## Cs2KGaF6 in Fm-3m
HSE06 hybrid DFT results
theoretical band gap: 8.69 eV

## KCO$_3$ in P$\bar{1}$
HSE06 hybrid DFT results
theoretical band gap: 6.69 eV

## In$_3$TlBr$_4$ in Amm2
HSE06 hybrid DFT results
theoretical band gap: 1.76 eV

## MgK$_2$H$_4$ in I4/mmm
DD-r²SCANH results
theoretical band gap: 6.10 eV

## Li$_2$SiCl$_6$ in P$\bar{3}$1m
r²SCAN+rVV10 results
theoretical band gap: 3.19 eV

## BaNa$_2$O$_2$ in P$\bar{3}$m1
HSE06 hybrid DFT results
theoretical band gap: 4.29 eV

## CaI3(SCN) in P21
HSE06 hybrid DFT results
theoretical band gap: 1.76 eV

## Na4Ba3SrH12 in Pm
GW (G₀W₀@r²SCAN) results
theoretical band gap: 4.97 eV

## Zr$_3$Ac$_2$O$_9$ in P2/c
HSE06 hybrid DFT results
theoretical band gap: 5.17 eV

## TaNa$_2$SbO$_6$ in P2$_1$/m
HSE06 hybrid DFT results
theoretical band gap: 4.35 eV

## simmonsite AlLiNa$_2$F$_6$
HSE06 hybrid DFT results
theoretical band gap: 9.93 eV

## SrHF in P42/mmc
HSE06 hybrid DFT results
theoretical band gap: 3.92 eV

## Sc$_2$Se$_3$ in R$\bar{3}$
HSE06 hybrid DFT results
theoretical band gap: 1.84 eV
measured: Sc2Se3 (Fddd): band gap 2.13 eV

## HgCuSeCl in Pbam
HSE06 hybrid DFT results
theoretical band gap: 1.82 eV

## AlLiSe2 in Pna21
DD-r²SCANH with spin-orbit coupling results
theoretical band gap: 4.92 eV
measured: band gap 3.6 eV (powder, optical band gap)

## NiCa$_4$N$_3$ in Amm2
r²SCAN+rVV10 results
theoretical band gap: 0.00 eV